Calculated properties

| Formula | Symmetry | System | Method | Remark | Result | lab value |
|---|---|---|---|---|---|---|
| intermetallic Sc8Zr2LiZn | I4/mmm | - | DFT-r2SCAN | - | density 3.731 g/cc; average nearest-neighbor distance 3.042 Å; lattice parameter along the a axis 4.618 Å; lattice parameter c 25.65 Å; average nearest-neighbor distance at the 12-coordinate Li site 3.018 Å | - |
| Cd3Hg2Se5 | I-4m2 | +2% uniaxial strain along [100] | DFT-HSE06 | - | calculated minimum direct band gap 0.681 eV; E(ε) − E(0) 1.670 meV per atom; applied uniaxial stress (σ > 0 for tension) 0.921 GPa | - |
| lead oxide (PbO) | P2_13 | - | DFT-r2SCAN | - | mean atomic volume 20 Å³/atom | PbO (P4/nmm): volume 19.68 Å³/atom (77 K, diffraction) |
| intermetallic BaAu2In2 | I4/mmm | - | PET-OMAD-S (machine-learned potential) | - | bulk modulus 60 GPa | - |
| potassium scandium thallium iodide (K2ScTlI6) | R3 | - | MVS | - | calculated minimum direct band gap 2.596 eV | - |
| intermetallic MoRh2Zn | I4/mmm | at the lattice parameters of TaRh2Zn | DFT-HSE06 | - | N(E) within ~0.2 eV of EF 0.580 states/eV per atom; ⟨vF⟩ 3.274 10⁵ m/s | - |
| rubidium sodium osmium oxide (RbNaOsO4) | I-4 | - | DFT-r2SCAN | without LO-TO splitting | highest-frequency Γ mode without LO–TO splitting 900 cm^-1 | - |
| Bi2CrAlO6 | R3 | on the lattice of Bi2CrGaO6 | SevenNet-l3i5 (machine-learned potential) | without LO-TO splitting | highest-frequency Γ mode without LO–TO splitting 636 cm^-1 | - |
| ordered BeHgSe1.5Te0.5 | R3m | - | DFT-HSE06 | - | calculated energy gap 0.2 eV | - |
| ordered Ga0.125Al0.875P | P3m1 | - | DFT-HSE06 | - | calculated energy gap 2.5 eV | - |
| intermetallic Lu3HfPd4 | Cm | uniaxial [001] strain of -0.8% | DFT-r2SCAN | - | N(E) within ~0.2 eV of EF 0.526 states/eV per atom; E(ε) − E(0) 0.312 meV per atom; applied uniaxial stress (σ > 0 for tension) -0.743 GPa | - |
| Bi3SbSe2Te4 | R3m | uniaxial [1-100] strain of -1.5% | PET-OMat-S+D3(BJ) (machine-learned potential) | - | E(ε) − E(0) 0.823 meV per atom; applied uniaxial stress (σ > 0 for tension) -0.545 GPa | - |
| ordered BaS0.5Te0.5 | R3m | - | DFT-HSE06 | - | enthalpy of formation -1.9 eV per atom | - |
| ordered Cd0.75Zn0.25Se | Cm | - | DFT-PBEsol | - | elastic-constant Debye temperature TD 196.3 K | - |
| tantalum iridium germanide (TaIrGe) | F-43m | - | DFT-PBEsol | - | static εr 26 | - |
| MnRh2Al3 | P4/mmm | +2% biaxial strain in the (110) plane | DFT-PBEsol | - | mean atomic volume 13 Å³/atom | - |